## TaTiV2Si8 in C222
PET-OMat-S (machine-learned potential) results
average volume per atom: 14 Å³ per atom

## cubic barium stannate in Pm-3m
DFT-PBE results
average volume per atom: 15 Å³ per atom
measured: volume 13.87 Å³/atom (diffraction)

## In4SbAs3 in P-43m
DFT-PBE results
average volume per atom: 31 Å³ per atom

## SnSi$_3$ in Fmm2
GFN1-xTB (tight binding) results
average volume per atom: 25 Å³ per atom